Calculated properties

Compound & Space group & Case & measured & Method & Result \\
\hline
Li$_2$MgAg$_4$Zn(10$\bar{1}$0) surface & R$\bar{3}$m, #166 & 5.3 Å film & - & GGA-PBE & surface energy per unit area 0.80 J/m2 \\
zinc-blende ZnTe & - & - & volume = 28.08 Å³/atom (diffraction) & CHGNet 0.3.0 (machine-learned potential) & atomic volume 29.7 Å^3/atom \\